Q: What does TPSS give for a (100) slab of VScSi2 in Pmn2_1, orthorhombic (film thickness 5.4 Å)?
A: The theoretical band gap is 0.0 eV.

As measured, bulk PbSe (phase not stated) has a band gap of 0.26 eV (298 K, direct, at L, optical absorption).
Task: estimate the DFT (LDA) result for an atomically thin sheet of PbSe (lead selenide) in Cmcm, orthorhombic (number of layers: 3).
Answer: theoretical band gap 0.8 eV

Experiment gives MgGeN2 (Pna21) a band gap of 4.28 eV (film, optical transmittance).
Q: What does hybrid DFT (HSE06) give for a (11-20) slab of MgGeN2 (magnesium germanium nitride) in P3m1, trigonal (film thickness 8.1 Å)?
A: The theoretical band gap is 1.9 eV.

Measurements on Cd0.75Hg0.25Te (alloy, F-43m) find an optical gap of 1.15 eV (film, electrodeposited as x = 0.72, annealed at 300 C with Hg loss, optical absorption).
Q: What does DFT (LDA) give for a (010) slab of HgCd3Te4 in Cm, monoclinic (film thickness 6.9 Å)?
A: The theoretical band gap is 1.8 eV.

When bulk PbF2 (Fm-3m) is measured, the band gap is 5.84 eV (298 K, reflectance).
Q: What does DFT (r2SCAN) give for a (111) slab of β-lead fluoride (film thickness 17.0 Å)?
A: The theoretical band gap is 4.6 eV.

Task: estimate the DFT (PBEsol) result for the (100) surface of InGa2Sb3 in I-4m2 (4.4 Å film).
Answer: theoretical band gap 0.7 eV

Task: estimate the DFT (r2SCAN) result for a (100)-oriented film of TaAsP (ca. 12 Å thick, in the ordered crystal's own setting, outermost As sites occupied by Sb).
Answer: theoretical band gap 0.0 eV

In the lab, bulk CoAl (Pm-3m) shows a band gap of 0 eV (metallic, no gap).
Q: What does DFT (PBE) give for a (110) slab of B2 cobalt aluminide in Pm-3m, cubic (film thickness 16.1 Å)?
A: The theoretical band gap is 0.0 eV.

Task: estimate the DFT (PBE) result for RuNi in R-3m, rhombohedral.
Answer: theoretical band gap 0.0 eV

Q: What does HSE06@PBE give for the (110) surface of Mg2SSe in P4/mmm (13.3 Å film)?
A: The theoretical band gap is 3.2 eV.

Task: estimate the hybrid DFT (HSE06) result for Ag2TaSbO6 in R-3.
Answer: theoretical band gap 3.3 eV

As measured, SrTiO3 (Pm-3m) has a band gap of 3.2 eV (298 K).
Q: What does PBE+U give for cubic perovskite strontium titanate?
A: The theoretical band gap is 2.1 eV.

Task: estimate the DFT (PBE) result for a (10-10)-oriented film of PbPt (thickness ≈ 11 Å, Sn substituted for the outermost Pb).
Answer: theoretical band gap 0.0 eV

Experimentally, bulk ZnCdSe2 (alloy, F-43m) has a band gap of 2.1 eV (experimental value quoted from Adachi's 2009 compilation).
Task: estimate the HSE06@PBE result for a (11-20) slab of ZnCdSe2 in P3m1, trigonal (film thickness 8.2 Å).
Answer: theoretical band gap 2.6 eV

When bulk La2O3 (P-3m1) is measured, the band gap is 5.4 eV.
Task: estimate the HSE06@PBE result for the (0001) surface of hexagonal La2O3 in P-3m1 (18.1 Å film).
Answer: theoretical band gap 5.6 eV

When bulk Si3N4 (amorphous) is measured, the band gap is 5.0 eV (298 K).
Q: What does hybrid DFT (HSE06) give for the (0001) surface of beta-Si3N4 in P63/m (7.3 Å film)?
A: The theoretical band gap is 3.2 eV.

Measurements on bulk HfSiO4 (amorphous) find a band gap of 6.0 eV.
Task: estimate the HSE06@PBE result for a (010) slab of HfSiO4 (hafnium silicate) in Cmmm, orthorhombic (film thickness 16.3 Å).
Answer: theoretical band gap 3.3 eV

Q: What does LAK give for the (11-20) surface of MgHg2S3 in P3m1 (8.2 Å film)?
A: The theoretical band gap is 1.8 eV.

Task: estimate the PBE+D3 result for a (11-20) slab of CdMgTe2 in R3m, rhombohedral (film thickness 13.9 Å).
Answer: theoretical band gap 1.7 eV

When bulk MnPt (P4/mmm) is measured, the band gap is 0 eV (metallic, no gap).
Task: estimate the DFT (LDA) result for a (110) slab of MnPt in P4/mmm, tetragonal (film thickness 10.1 Å) (remark: not the ground state).
Answer: theoretical band gap 0.0 eV

Q: What does HSE06@PBE give for GaInBN3 in P6_3/m, hexagonal?
A: The theoretical band gap is 2.5 eV.

Q: What does HSE06@PBE give for NaH2OCl in Cmcm, orthorhombic?
A: The theoretical band gap is 6.3 eV.

In experiments on bulk AgMg (Pm-3m), the band gap is 0 eV (metallic, no gap).
Q: What does DFT (PBE) give for a (110) slab of B2 AgMg in Pm-3m, cubic (film thickness 7.0 Å)?
A: The theoretical band gap is 0.0 eV.

In experiments on bulk SnS2 (4-layer polytype, P63mc), the band gap is 2.22 eV (optical absorption).
Q: What does hybrid DFT (HSE06) give for an atomically thin sheet of 4H-tin disulfide (1-layer-thick film)?
A: The theoretical band gap is 2.4 eV.